- Ni3PdAl4 (space group R3): MACE-MPA-0 (machine-learned potential) volume 12.9 Å³ per atom
- TlNO2 (thallium(I) nitrite) (space group P3121), (10-10)-oriented surface, 15.9 Å thick film: HSE12s (remark: doubtful: the cells may differ in a second way, such as a distortion that only some of them made, so their differences needn't come from the stated change) theoretical smallest direct gap 3.516 eV
- La5GaSe4 (space group I4/m): BEEF-vdW density of states within about 0.4 eV of the Fermi level 0.595 states/eV per atom
- Mg3VRh4 (space group P4/mmm), neutral v_Mg center (8-fold site), 32-atom simulation cell, with respect to the elemental phases: SevenNet-0 (machine-learned potential) formation energy 3.63 eV
- CoAsTe (space group P213): HISS theoretical smallest direct gap 1.423 eV
- MgLaAgIn (space group F-43m), (110) surface, 5.1 Å film: PBEsol work function 3.36 eV
- CsB3H8 (caesium octahydrotriborate) (space group Cmcm), neutral V_H center (site 2 of 3), 72-atom host supercell: r2SCAN+rVV10 net spin moment of the cell 1 μB, largest spin moment on one atom 0.101 μB
- CaAlSiO4F (space group C2/c): HSE06 volume 10.8 Å³ per atom; vs experiment: volume 10.76 Å³/atom (diffraction)
- Ta3NbV2N3 (space group P1): MACE-MPA-0 (machine-learned potential) volume 12.7 Å³ per atom
- Zr5In (space group Cmmm), (010)-oriented surface, 13.6 Å thick film: HSE06 density of states within about 0.2 eV of the Fermi level 1.162 states/eV per atom
- Y2GaTe (space group R-3m), (10-10)-oriented surface, 9.3 Å thick film: HSE06 density of states within about 0.2 eV of the Fermi level 0.629 states/eV per atom
- VRh (space group P4/mmm), Mo_V center, substituted fraction x = 1/16: SOGGA density of states within about 0.4 eV of the Fermi level 1.062 states/eV per atom